formula  space group  case  functional  remark  result  experimental value
Fe2PtNi9  P4/mmm  copper replacing nickel (Cu_Ni) (site 1 of 4), dopant: Cu, 11.1%  LDA  -  density of states within about 0.4 eV of the Fermi energy 1.068 states/eV per atom; spin polarization near E_F -49.22 %; total spin moment per cell 10.29 μB; largest on-site spin moment 2.749 μB  -
(010) GeSc2SeTe3 surface  Imm2  d_slab = 8.7 Å  PBEsol  -  E_surf 0.38 J/m^2  -
(11-20) wurtzite GaN surface  P63mc  d_slab = 14.3 Å  PBE0@PBE  -  ionization energy 7.11 eV  GaN (P63mc): ionisation energy = 7.5 eV (p-type; sum of electron affinity and band gap)
γ-Sn3N4  -  neutral vacancy on the tin sublattice (V_Sn) (6-fold site), supercell of 28 atoms, under tin-rich conditions  vdW-DF-C09  doubtful: it includes the strain energy of another functional's geometry  defect formation energy 7.68 eV  -
(100) Ni2GeSi surface  Pmn21  d_slab = 5.1 Å  PBE  -  density of states within about 0.2 eV of the Fermi energy 0.441 states/eV per atom  -
HfPtSe2Te2  Pm  -  PBE+D3(BJ)  -  average interlayer distance d 6.134 Å  -
rock-salt TaC  Fm-3m  phosphorus replacing carbon (P_C), on 1 of 16 sublattice sites  SCAN  -  density of states within about 0.4 eV of the Fermi energy 0.285 states/eV per atom  -
La2CdSnO6  P21/c  -  PBEsol  doubtful  m_h* (harmonic average over directions) 0.996 m0  -
(100) CoNiCu surface  I4mm  d_slab = 3.7 Å  r²SCAN  doubtful: it includes the strain energy of another functional's geometry  E_surf 2.34 J/m^2  -
In5AlAs6  Pmm2  -  r²SCAN  -  m_h* (harmonic average over directions) 0.080 m0  -
CdHg4S5  Imm2  -  HSE06  -  computed direct band gap 0.699 eV  -
SrBiS2F  P4/nmm  two-dimensional crystal, 2-layer stack  LDA  -  computed bandgap energy 0.57 eV  SrBiS2F (P4/nmm): optical gap = 1.07 eV (at an unstated temperature, by optical absorption, on a powder)
ScIn2AlN4  -  thin (010)-oriented layer, ~8 Å thick, indexed on the ordered crystal's axes, outermost N replaced by P  HSEsol  -  computed direct band gap 2.116 eV  -
(100) GaAlO3 surface  Pmn21  d_slab = 10.7 Å  MACE-MPA-0 (machine-learned potential)  doubtful: the cells may differ in a second way, such as a distortion that only some of them made, so their differences needn't come from the stated change  E_surf 1.04 J/m^2  -
(010) Ti2HfCN2 surface  Imm2  d_slab = 4.3 Å  PBEsol  -  E_surf 1.78 J/m^2  -
Al4Sb3As  P-43m  -  SevenNet-0 (machine-learned potential)  -  average volume per atom 28.4 A^3/atom  -
Cu4SeTe3  P-6m2  P substituting for Te (site 1 of 2), 1 in 12  PBEsol  -  lattice parameter a 4.067 Å; unit-cell parameter c 10.36 Å; average distance from the dopant site to its 6 nearest neighbors 2.464 Å; per-atom volume change ΔV/V_0 -2.152 %  -
GaAl5P3As3  P3m1  S substituting for P (site 1 of 3), 1 in 9  PBEsol+D3(BJ)  doubtful  total spin moment per cell 0.496 μB; largest on-site spin moment 0.015 μB  -
AlGa2BP4  P-42m  -  SCAN  -  formation energy per atom -0.39 eV per atom  -
Al2Cu  Cmcm  -  PBEsol  -  lattice parameter a 3.775 Å; lattice constant b 11.67 Å; unit-cell parameter c 3.877 Å  -
Pd3PtGe2Si2  Pm  -  PBEsol  -  density of states within about 0.4 eV of the Fermi energy 0.260 states/eV per atom; energy relative to the composition-weighted average of Pt2GeSi and Pd2GeSi in their Pmn21 forms -4.073 meV/atom  -
Pb4S3Se  Pmmm  -  r²SCAN  -  average volume per atom 27.4 A^3/atom  -
HfSiO4  P21/c  -  HSE06@PBE  -  computed direct band gap 4.942 eV  -
Rh  Fm-3m  substitutional silver impurity (Ag_Rh), on 1 of 27 sublattice sites  MACE-MPA-0 (machine-learned potential)  -  substitutional energy 1.13 eV  -
(11-20) RhCo surface  P-6m2  d_slab = 4.0 Å  PET-OMat-S (machine-learned potential)  -  E_surf 2.35 J/m^2  -
(11-20) Si3Ge2Sn surface  P3m1  film thickness: 8.1 Å, termination: H  RPBE  -  ionization energy 4.52 eV  -
BiSb3S3Te3  -  magnesium replacing antimony (Mg_Sb) (site 2 of 3) in a sheet, on 1 of 6 sublattice sites  PBEsol  -  substitutional energy -1.11 eV  -
Ga3PSb2  Imm2  (010) surface, 12.7 Å film  SCAN  -  computed direct band gap 0.474 eV  -
Ge3Si3N8  R3  neutral vacancy on the germanium sublattice (V_Ge), 28-site supercell, all Δμ = 0 relative to the elemental phases  LDA  -  defect formation energy 9.07 eV  -
(001) MgFe2O3 surface  I4/mmm  d_slab = 19.3 Å  PBE  doubtful: it includes the strain energy of another functional's geometry  E_surf 0.72 J/m^2  -
GaAlNP  R3m  -  LDA  doubtful: it includes the strain energy of another functional's geometry  formation energy per atom -0.63 eV per atom  -
PtSSe  P-3m1  -  LDA  -  density of states within about 0.4 eV of the Fermi energy 0.221 states/eV per atom  -